Crystal & Space group & Case & Theory & Remark & Result & measured \\
\hline
Al$_2$In$_2$Cu$_4$S$_6$TeSe & P1, no. 1 & - & HSE & - & calculated lowest direct band-gap energy E$_{dir}$ 1.839 eV & - \\
As$_4$Se$_2$S$_3$ & C2/c, no. 15 & -3.6% strain along [100], no Poisson relaxation & r²SCAN+D3(BJ) & - & calculated lowest direct band-gap energy E$_{dir}$ 0.923 eV & - \\
CdLaPTe & R-3m, no. 166 & - & WC & - & calculated lowest direct band-gap energy E$_{dir}$ 0.295 eV & - \\
C$_4$H$_8$N$_2$O$_2$Se & P-1, no. 2 & - & DD-r²SCANH & - & calculated lowest direct band-gap energy E$_{dir}$ 5.027 eV & - \\
trigonal elemental selenium & P3$_1$21, no. 152 & under +1.5% shear between [11-20] and [0001] & SCAN+rVV10 & doubtful: it relaxed to a cell whose proportions differ from the given one's by over 8% & calculated lowest direct band-gap energy E$_{dir}$ 1.216 eV & unstrained Se (P3221): smallest direct gap 1.95 eV (at an unstated temperature) \\
MgHg2Be2Se5 & I-4m2 & - & evGW0@r²SCAN & - & calculated lowest direct band-gap energy E$_{dir}$ 1.836 eV & - \\
perovskite rubidium calcium hydride & - & biaxially strained by +2.4% in the (001) plane & HSE03 & - & calculated lowest direct band-gap energy E$_{dir}$ 4.206 eV; strain energy 4.052 meV/atom; average in-plane normal stress (+ tensile, − compressive) 1.300 GPa & - \\
NiAs-type magnesium telluride & P6$_3$/mmc, no. 194 & +0.5% axial strain in the [1-100] direction & HLE17 & - & calculated lowest direct band-gap energy E$_{dir}$ 2.478 eV & unstrained MgTe (F-43m): band gap 3.5 eV (quoted in the Experimental column of Table 1) \\
LiC$_2$O$_2$ & C2/m, no. 12 & - & r²SCAN0 & - & calculated lowest direct band-gap energy E$_{dir}$ 5.090 eV & - \\
SnHgCu$_2$S$_4$ & I-42m, no. 121 & -4.5% axial strain in the [100] direction & HSE & - & calculated lowest direct band-gap energy E$_{dir}$ 0.751 eV & unstrained SnHgCu2S4 (I-42m): band gap 0.83 eV (powder, UV/Vis/NIR diffuse reflectance) \\
Cu$_2$SrGeS$_4$ & I-42m, no. 121 & - & rSCAN & - & calculated lowest direct band-gap energy E$_{dir}$ 1.136 eV & - \\
CdPbSe$_2$ & P3m1, no. 156 & at p = 8 GPa & HSE & - & calculated lowest direct band-gap energy E$_{dir}$ 1.401 eV; reciprocal of the direction-averaged inverse hole effective mass 0.669 m_0 & - \\
C2H8ClN5O & P-1 & - & SCAN0 & - & calculated lowest direct band-gap energy E$_{dir}$ 6.886 eV & - \\
Al$_2$Si$_2$P$_3$Br$_3$ & - & free-standing 2D crystal & mTASK & - & calculated lowest direct band-gap energy E$_{dir}$ 3.981 eV & - \\
C$_{10}$H$_{12}$As$_2$ & P-1, no. 2 & - & HSE06+D3(BJ) & - & calculated lowest direct band-gap energy E$_{dir}$ 3.638 eV & - \\
tetragonal barium metatitanate & - & -2.4% axial strain in the [110] direction & GW (G₀W₀@PBE) & - & calculated lowest direct band-gap energy E$_{dir}$ 3.736 eV & unstrained BaTiO3 (P4mm): smallest direct gap 3.05 eV (298 K, optical absorption) \\
MoLi$_2$S$_4$ & I-42m, no. 121 & - & LDA & - & calculated lowest direct band-gap energy E$_{dir}$ 1.320 eV & - \\
stannic selenide & P2$_1$/c, no. 14 & - & r²SCAN+rVV10 & - & calculated lowest direct band-gap energy E$_{dir}$ 1.706 eV & SnSe2 (phase not stated): smallest direct gap 1.97 eV (single crystal, 77 K, allowed direct transitions, n-type, optical absorption) \\
Pb$_5$S$_2$SeTe$_2$ & I4mm, no. 107 & - & HSE & - & calculated lowest direct band-gap energy E$_{dir}$ 0.943 eV & - \\
Mg$_6$O$_5$Se & C2/m, no. 12 & - & r²SCAN & - & calculated lowest direct band-gap energy E$_{dir}$ 3.663 eV & - \\
AuCs$_2$I$_3$Br$_2$ & P-1, no. 2 & - & GW (G₀W₀@r²SCAN) & - & calculated lowest direct band-gap energy E$_{dir}$ 0.967 eV & - \\
orthorhombic perovskite yttrium orthoscandate & - & -3% axial strain in the [001] direction & HSE12s & - & calculated lowest direct band-gap energy E$_{dir}$ 6.808 eV; median energy of optical transitions 10.81 eV & - \\
Nb$_2$Li$_3$S$_{11}$ & C2/c, no. 15 & - & DSH & - & calculated lowest direct band-gap energy E$_{dir}$ 2.436 eV & - \\
molybdenum(IV) selenide & P-6m2, no. 187 & at p = 2 GPa & r²SCAN+D3(BJ) & - & calculated lowest direct band-gap energy E$_{dir}$ 1.559 eV & MoSe2 (P63/mmc) at ambient pressure: smallest direct gap 1.55 eV (single crystal, 300 K, A exciton transition energy, exciton binding not added, piezoreflectance) \\
SrPbSTe & R3m, no. 160 & - & HSE & - & calculated lowest direct band-gap energy E$_{dir}$ 2.297 eV; reciprocal of the direction-averaged inverse hole effective mass 0.574 m_0; isotropic shear modulus μ (Hill approximation) 24.16 GPa; isotropic Young's modulus in the Voigt–Reuss–Hill (VRH) scheme 61.00 GPa; second-order elastic constant C$_{11}$ 72.21 GPa; second-order elastic constant C$_{12}$ 25.93 GPa & - \\
Cs2RbAsF6 & Fm-3m & - & GW (G₀W₀@PBEsol) & - & calculated lowest direct band-gap energy E$_{dir}$ 6.740 eV; median energy of optical transitions 14.94 eV & - \\
Nb$_2$SbO$_7$F & Cmmm, no. 65 & biaxially strained by +1.5% in the (001) plane & HSE & - & calculated lowest direct band-gap energy E$_{dir}$ 3.508 eV; strain energy 8.904 meV/atom; average in-plane normal stress (+ tensile, − compressive) 8.178 GPa & - \\
Sr2PI & R-3m & - & r²SCAN & - & calculated lowest direct band-gap energy E$_{dir}$ 2.019 eV & - \\
Zn$_6$MgSe$_5$Te$_2$ & R3m, no. 160 & biaxially strained by -0.8% in the (0001) plane & BEEF-vdW & - & calculated lowest direct band-gap energy E$_{dir}$ 0.337 eV & - \\
InCsS$_2$ & R-3m, no. 166 & with the lattice vectors of CsScS$_2$ & r²SCAN0 & - & calculated lowest direct band-gap energy E$_{dir}$ 4.319 eV & - \\
C$_{18}$H$_8$O$_4$ & P2$_1$/c, no. 14 & - & rVV10 & - & calculated lowest direct band-gap energy E$_{dir}$ 2.450 eV & - \\
SnMg$_2$SiN$_4$ & I-42m, no. 121 & -0.5% axial strain in the [001] direction & DSH & - & calculated lowest direct band-gap energy E$_{dir}$ 3.778 eV; median energy of optical transitions 9.389 eV & - \\